Computed values

Q: What does DFT-LDA give for Ni2SiO4 [Fd-3m] (remark: in its own antiferromagnetic order)?
A: The magnetic moment is 0.00 μB/atom.

Q: What does vdW-DF3-opt2 give for Ba2GdInTe5 [#36] (remark: in its own antiferromagnetic order)?
A: The magnetic moment is 0.00 μB/atom.

Q: What does vdW-DF-cx give for L12 ThRh3?
A: The magnetic moment is 0.00 μB/atom.

Task: estimate the HSE06+D3 result for A15 Cr3Ir (remark: in its own antiferromagnetic order).
Answer: magnetic moment 0.00 μB/atom

Task: estimate the revTPSS result for L12 Fe3Pt [Pm-3m].
Answer: magnetic moment 2.13 μB/atom
Measurements on it find a saturation moment per atom of 2.15 μB.

Q: What does vdW-DF2 give for B2 HfRu?
A: The magnetic moment is 0.00 μB/atom.

Task: estimate the r2SCAN+D4 result for triclinic copper tungstate [#2] (remark: in its own antiferromagnetic order).
Answer: magnetic moment 0.00 μB/atom

Q: What does PBE0 give for Mn7SiO12 [#142]?
A: The magnetic moment is 1.45 μB/atom.

Task: estimate the BLYP result for MnPSe3 (manganese phosphorus triselenide) [#148] (remark: it relaxed far from the starting structure; in its own antiferromagnetic order).
Answer: magnetic moment 0.00 μB/atom

Task: estimate the revPBE result for double perovskite barium nickel tungstate (remark: in its own antiferromagnetic order).
Answer: magnetic moment 0.00 μB/atom

Q: What does r2SCAN+U give for CoTa2O6 (cobalt tantalate) [#136] (remark: in its own antiferromagnetic order)?
A: The magnetic moment is 0.00 μB/atom.

Task: estimate the AM05 result for Ti2Ga [#194].
Answer: magnetic moment 0.00 μB/atom

Q: What does optB86b-vdW give for rutile-type iridium oxide?
A: The magnetic moment is 0.00 μB/atom.

Task: estimate the vdW-DF-cx result for A15 triniobium aluminide.
Answer: magnetic moment 0.00 μB/atom

Q: What does vdW-DF2 give for YbFe2O4 [R-3m] (remark: in its own antiferromagnetic order)?
A: The magnetic moment is 0.00 μB/atom.

Q: What does HSE06 hybrid DFT give for C15 HfV2 [Fd-3m] (remark: in its own antiferromagnetic order)?
A: The magnetic moment is 0.00 μB/atom.

Q: What does DFT-LDA give for Ru2VGe [#225] (remark: in its own antiferromagnetic order)?
A: The magnetic moment is 0.00 μB/atom.

Q: What does r2SCAN+rVV10 give for fluorite-type terbium dioxide (4f states included as valence states) (remark: in its own antiferromagnetic order)?
A: The magnetic moment is 0.00 μB/atom.

Q: What does MS2 give for CrSb2 [Pnnm] (remark: in its own antiferromagnetic order)?
A: The magnetic moment is 0.00 μB/atom.
As measured, CrSb2 (I4/mcm) has a saturation moment per atom of 0.4 μB (saturation moment).

Task: estimate the vdW-DF3-opt2 result for pyrite-type rhodium diselenide.
Answer: magnetic moment 0.00 μB/atom

Q: What does r2SCAN0 give for columbite cobalt niobate?
A: The magnetic moment is 0.33 μB/atom.

Q: What does MS2 give for L12 uranium trialuminide (remark: in its own antiferromagnetic order)?
A: The magnetic moment is 0.00 μB/atom.

Q: What does HSE06+D3 give for hexagonal Pd2Ge [P-62m]?
A: The magnetic moment is 0.00 μB/atom.

Task: estimate the revPBE+D3 result for SmCrO3 (samarium chromite) [#62] (remark: in its own antiferromagnetic order; 4f moments left out).
Answer: magnetic moment 0.00 μB/atom

Task: estimate the DFT (PBE) result for NbCo3 [#186].
Answer: magnetic moment 0.56 μB/atom
When NbCo3 (C15, Fd-3m) is measured, the saturation moment per atom is 0.128 μB.

Q: What does OFR2 give for Ni2TiAl [Fm-3m]?
A: The magnetic moment is 0.00 μB/atom.

Task: estimate the vdW-DF-cx result for A15 V3Sn [#223].
Answer: magnetic moment 0.00 μB/atom

Q: What does rVV10 give for chalcocyanite (copper sulfate) (remark: in its own antiferromagnetic order)?
A: The magnetic moment is 0.00 μB/atom.

Q: What does DFT (PBE) give for CsCeCdSe3 [#63]?
A: The magnetic moment is 0.17 μB/atom.

Task: estimate the r2SCAN meta-GGA result for gamma′-Fe4N [Pm-3m].
Answer: magnetic moment 2.17 μB/atom
Measurements on it find a saturation moment per atom of 1.8 μB (γ', 0 K).

Q: What does r2SCANh give for BaGd2ZnO5 [#62] (remark: in its own antiferromagnetic order)?
A: The magnetic moment is 0.00 μB/atom.

Q: What does r2SCAN+D3 give for CoGa3 [P42/mnm]?
A: The magnetic moment is 0.00 μB/atom.